Calculated properties

We ran MACE-MPA-0 (machine-learned potential) on tetragonal Zr4TiGa in P4/mmm, no. 123 (remark: doubtful: it relaxed to a cell whose proportions differ from the given one's by over 8%) and found that its volume is 20.9 Å³ per atom.
When rhombohedral CdGaAsTe in R3m, no. 160 is calculated with HSE06, the volume is 28.5 Å³ per atom.
When ScCuCo2C in P4/mmm is calculated with PBEsol, the volume is 11.2 Å³ per atom.
We ran GFN1-xTB (tight binding) on orthorhombic In4NP3 in Amm2, no. 38 and found that its volume is 24.3 Å³ per atom.
When monoclinic In2AlGaS4 in Cm, no. 8 is calculated with r²SCAN+SOC, the volume is 24.0 Å³ per atom.
We ran LDA on tetragonal Pd3FeAg2 in P4/mmm, no. 123 (remark: doubtful: it relaxed to a cell whose proportions differ from the given one's by over 8%) and found that its volume is 14.3 Å³ per atom.
We ran r2SCAN on trigonal Ba2SrS3 in P-3m1, no. 164 and found that its volume is 31.2 Å³ per atom.
When tetragonal Hf3ZrC4 in P4/mmm, no. 123 is calculated with HSE06, the volume is 12.6 Å³ per atom.
When zinc-blende InSb in F-43m is calculated with r2SCAN, the volume is 35.2 Å³ per atom. Measurements on InSb (F-43m) find a volume of 33.98 Å³/atom (diffraction).
We ran HSE12s on tetragonal TiPtAg in I4mm, no. 107 and found that its volume is 16.1 Å³ per atom.
We ran MS-PBEl on hexagonal Ti2CAs in P63/mmc, no. 194 and found that its volume is 13.3 Å³ per atom.
When half-Heusler yttrium platinum antimonide is calculated with LDA, the volume is 22.6 Å³ per atom. Experimentally, YPtSb (F-43m) has a volume of 23.05 Å³/atom (diffraction).
When tetragonal AgGaGeSe4 in I-4, no. 82 is calculated with HSE06, the volume is 25.8 Å³ per atom.
When monoclinic Mg2CdZnO4 in Cm, no. 8 is calculated with PBEsol, the volume is 12.8 Å³ per atom.
When tetragonal Ga2SbBi in I-42d, no. 122 is calculated with MACE-MPA-0 (machine-learned potential), the volume is 31.2 Å³ per atom.
When tetragonal W5Mo3 in P4/mmm, no. 123 is calculated with r²SCAN+SOC, the volume is 15.8 Å³ per atom.
When rhombohedral MgCdSTe in R3m, no. 160 (+2% isotropic strain within the (0001) plane) is calculated with r2SCAN, the volume is 29.5 Å³ per atom.
We ran PBEsol on orthorhombic Sc4Sb3S in Cmmm, no. 65 and found that its volume is 22.6 Å³ per atom.
When orthorhombic stannic sulfide in Pbcn, no. 60 is calculated with HISS+SOC, the volume is 21.6 Å³ per atom.
We ran r²SCAN+rVV10+SOC on monoclinic RuAsSe in P21/c, no. 14 and found that its volume is 17.5 Å³ per atom.
When hexagonal TiSSe in P63mc, no. 186 is calculated with LDA, the volume is 19.1 Å³ per atom.
We ran vdW-DF-C09 on WIrTiAl in F-43m and found that its volume is 15.0 Å³ per atom.
When KAg2AlF6 in Fm-3m is calculated with PET-MAD-S 1.6 (machine-learned potential), the volume is 14.7 Å³ per atom.
When trigonal Zn2STe in P3m1, no. 156 (ε_[0001] = +1.5%, uniaxial) is calculated with r2SCAN, the volume is 24.1 Å³ per atom.